{"formula": "V5MoC4", "sg": "#83", "xc": "HSE06", "formation energy [eV/atom]": -0.38}
{"formula": "ordered Al0.25Ga0.75Te0.75Se0.25", "sg": "#8", "case": "biaxial ε_∥ = -0.5%, (001) plane", "xc": "optB88-vdW", "calculated band gap [eV]": 0.93}
{"formula": "CuNiO2", "sg": "#98", "xc": "PET-MAD-S 1.6 (machine-learned potential)", "volume [Å³/atom]": 10.2}
{"formula": "Li4Nb4SO7", "sg": "#8", "case": "biaxial ε_∥ = +0.75%, (001) plane", "xc": "HSE06", "calculated band gap [eV]": 2.13}
{"formula": "Cs2AuAs", "sg": "Cmcm", "xc": "LDA", "remark": "doubtful: it includes the strain energy of another functional's geometry", "formation energy [eV/atom]": -0.50}
{"formula": "MgCdZn4Se6", "sg": "#156", "xc": "r2SCANh", "calculated band gap [eV]": 2.06}
{"formula": "NiPdSi", "sg": "#129", "xc": "r2SCAN", "formation energy [eV/atom]": -0.65}
{"formula": "α-GeSe", "sg": "Pnma", "case": "-1.5% uniaxial strain along [010]", "xc": "r2SCAN+rVV10", "longest distance from Se to its first shell of neighbours [Å]": 2.560, "mean transverse strain [%]": 0.839}
{"formula": "ordered Si0.5Ge0.5", "sg": "#115", "case": "biaxial ε_∥ = +0.5%, (100) plane", "xc": "PET-OMat-S (machine-learned potential)", "energy relative to the unstrained cell [meV/atom]": 0.529, "mean in-plane stress, positive in tension [GPa]": 0.802}
{"formula": "MnCu5", "sg": "#38", "xc": "PBEsol", "remark": "not the ground state", "volume [Å³/atom]": 11.6}
{"formula": "ZrPdAuIn", "sg": "#216", "xc": "TM", "formation energy [eV/atom]": -0.61}
{"formula": "Ba3Tb2O5Cl2", "sg": "#139", "case": "biaxial ε_∥ = -1.2%, (110) plane", "xc": "PBEsol", "lattice constant a [Å]": 4.391, "lattice constant c [Å]": 24.40, "density [g/cm³]": 6.218, "mean distance to the nearest neighbour [Å]": 2.463, "shortest distance from Tb to its first shell of neighbours [Å]": 2.126, "longest distance from Tb to its first shell of neighbours [Å]": 2.214, "experimental value": "unstrained Ba3Tb2O5Cl2 (I4/mmm): a = 4.432, c = 24.765 Å (single crystal, 200 K, single-crystal X-ray diffraction)"}
{"formula": "MoCd12", "sg": "#204", "xc": "MACE-MPA-0 (machine-learned potential)", "lowest optical phonon at the zone centre (negative if imaginary) [cm⁻¹]": 35.15}
{"formula": "UCo2", "sg": "#227", "xc": "PBEsol+SOC", "remark": "doubtful", "net magnetic moment [μB/atom]": 0.00}
{"formula": "ZnHfNbC", "sg": "#10", "case": "same cell size and shape as MgHfNbC", "xc": "r2SCAN", "density of states within about 0.2 eV of the Fermi level [states/eV per atom]": 0.526, "shear modulus (Hill average) [GPa]": 56.29, "Young's modulus (Hill average) [GPa]": 136.5, "Poisson's ratio (Hill average)": 0.212, "longitudinal speed of sound in a polycrystal [km/s]": 4.250, "transverse speed of sound in a polycrystal [km/s]": 2.568}
{"formula": "TaCr4Al3", "sg": "#123", "xc": "PBEsol", "volume [Å³/atom]": 13.9}
{"formula": "NbWAgCu", "sg": "Pmm2", "xc": "LDA", "volume [Å³/atom]": 15.0}
{"formula": "C10H5Cl2NO2", "sg": "#2", "case": "at 1 gigapascals", "xc": "r2SCAN-L", "remark": "doubtful", "mean electron effective mass [m_e]": 6.23}
{"formula": "NiPt3Te4", "sg": "#69", "xc": "r2SCAN", "calculated band gap [eV]": 0.00}
{"formula": "H3GaNF3", "sg": "#39", "case": "biaxial ε_∥ = +1.5%, (010) plane", "xc": "PBEsol", "calculated smallest direct gap [eV]": 5.511}
{"formula": "Co13Sn3", "sg": "#221", "xc": "r2SCAN", "calculated band gap [eV]": 0.00}
{"formula": "CaRuPb2O6", "sg": "#148", "case": "57% unlike-species pairs, R-3 ordering", "xc": "HSE06", "remark": "doubtful: the run may have ended in a false, metastable or unconverged electronic or spin state", "calculated band gap [eV]": 0.00}
{"formula": "Ca2Al2Te5", "sg": "#164", "xc": "rev-vdW-DF2", "formation energy [eV/atom]": -0.94}
{"formula": "ZrNb4Co", "sg": "#123", "xc": "PBEsol", "formation energy [eV/atom]": 0.05}